Calculated properties

monoclinic KEuGeS4 (space group P21, no. 4); RPBE (remark: without LO-TO splitting); highest-frequency Γ mode without LO–TO splitting: 377 cm^-1
chalcopyrite silver gallium sulfide; r2SCAN+D3 (remark: without LO-TO splitting); highest-frequency Γ mode without LO–TO splitting: 368 cm^-1; vs expt.: highest zone-centre phonon 368.3 cm⁻¹ (E(TO) mode)
V2GeC (space group P63/mmc); PBE+D3 (remark: without LO-TO splitting); highest-frequency Γ mode without LO–TO splitting: 696 cm^-1
kyawthuite (bismuth antimonate) (space group C2/c, no. 15); DFT-PBEsol (remark: without LO-TO splitting); highest-frequency Γ mode without LO–TO splitting: 733 cm^-1; vs expt.: highest zone-centre phonon 783 cm⁻¹ (powder, Raman)
zircon-type scandium phosphate; revPBE (remark: without LO-TO splitting); highest-frequency Γ mode without LO–TO splitting: 1018 cm^-1
diamond cubic Si (space group Fd-3m); DFT-r2SCAN (remark: without LO-TO splitting); highest-frequency Γ mode without LO–TO splitting: 519 cm^-1; vs expt.: highest zone-centre phonon 523 cm⁻¹ (298 K, Raman scattering)
312 MAX phase Ti3GeC2; MS2 (remark: without LO-TO splitting); highest-frequency Γ mode without LO–TO splitting: 682 cm^-1; vs expt.: highest zone-centre phonon 664 cm⁻¹ (highest Raman-active mode, A1g, Raman spectroscopy)
tetragonal EuPd2Si2 (space group I4/mmm, no. 139); r2SCAN+rVV10 (remark: without LO-TO splitting); highest-frequency Γ mode without LO–TO splitting: 367 cm^-1; vs expt.: highest zone-centre phonon 339 cm⁻¹ (tetragonal ThCr2Si2-type, single crystal, 300 K, Raman scattering)
alpha-antimony telluride; PET-OMAD, harmonic, on a structure that the potential relaxed and DFT didn't (remark: without LO-TO splitting); highest-frequency Γ mode without LO–TO splitting: 156 cm^-1; vs expt.: highest zone-centre phonon 165 cm⁻¹ (rhombohedral, Raman spectroscopy)
rhombohedral rubidium chlorate (space group R3m, no. 160); PBEsol, harmonic, on the crystal relaxed again in that (remark: without LO-TO splitting); highest-frequency Γ mode without LO–TO splitting: 927 cm^-1
scheelite YLF; r2SCANh (remark: without LO-TO splitting); highest-frequency Γ mode without LO–TO splitting: 474 cm^-1; vs expt.: highest zone-centre phonon 447 cm⁻¹ (Raman)
ZnAl2O4 spinel (space group Fd-3m); PET-MAD, harmonic, on a structure that the potential relaxed and DFT didn't (remark: without LO-TO splitting); highest-frequency Γ mode without LO–TO splitting: 762 cm^-1; vs expt.: highest zone-centre phonon 758 cm⁻¹ (single crystal, Raman)
tellurobismuthite (bismuth telluride); revPBE+D3 (remark: without LO-TO splitting); highest-frequency Γ mode without LO–TO splitting: 145 cm^-1; vs expt.: highest zone-centre phonon 134 cm⁻¹ (single crystal, 298 K, A1g Raman mode, bulk, Raman spectroscopy)
spinel zinc ferrite; DFT (LDA) (remark: without LO-TO splitting); highest-frequency Γ mode without LO–TO splitting: 711 cm^-1; vs expt.: highest zone-centre phonon 647 cm⁻¹ (spinel, 300 K, Raman spectroscopy)
zinc-blende cadmium telluride; MS2 (remark: without LO-TO splitting); highest-frequency Γ mode without LO–TO splitting: 137 cm^-1; vs expt.: highest zone-centre phonon 141 cm⁻¹ (Raman scattering)
spinel silver molybdate; DFT (LDA) (remark: without LO-TO splitting); highest-frequency Γ mode without LO–TO splitting: 842 cm^-1; vs expt.: highest zone-centre phonon 872 cm⁻¹ (powder, 295 K, micro-Raman)
KNb3O8 (space group Cmcm); BLYP (remark: without LO-TO splitting); highest-frequency Γ mode without LO–TO splitting: 942 cm^-1
3C-aluminum nitride; LAK (remark: without LO-TO splitting); highest-frequency Γ mode without LO–TO splitting: 667 cm^-1; vs expt.: AlN (F-43m): highest zone-centre phonon 646 cm⁻¹ (film, infrared spectroscopic ellipsometry)